Computed values

crystal, symmetry, case, method, remark, result, experiment
AgF2H, R-3m, -, DFT (PBEsol), without LO-TO splitting, highest optical phonon frequency at Γ 1578 cm⁻¹, -
SbNi₂GaO₆, "R3, No. 146", -, SCAN+rVV10, -, average electron effective mass 0.31 m_0, -
Cd₆InSb, "I4/mmm, No. 139", -, DFT (PBEsol), -, lowest optical phonon frequency at Γ (imaginary shown as negative) 23.12 cm⁻¹, -
C₆H₁₀N₂O₄, "Ibam, No. 72", at p = 8 GPa, r2SCAN+D3(BJ), -, atomic volume 7 Å³/atom, "C6H10N2O4 (Ibam) at ambient pressure: volume = 8.17 Å³/atom (293 K, diffraction)"
CrFePt₆, "P4/mmm, No. 123", -, WC, doubtful: it includes the strain energy of another functional's geometry, formation energy from the elements -0.2 eV per atom, -
C₇H₃ClN₂O₂, "P-1, No. 2", at p = 1.5 GPa, r2SCAN+D3(BJ)-ATM, doubtful, average electron effective mass 7.37 m_0, -
LiLaNiSi, "F-43m, No. 216", -, r2SCAN meta-GGA, doubtful: the cell is unstable against strain in DFT, elastic stiffness coefficient c11 165.2 GPa; elastic stiffness coefficient c12 46.26 GPa; elastic stiffness coefficient c44 -48.17 GPa, -
RuPt₂PdSi₄, "Pm, No. 6", -, DFT-LDA, -, formation energy from the elements -0.7 eV per atom, -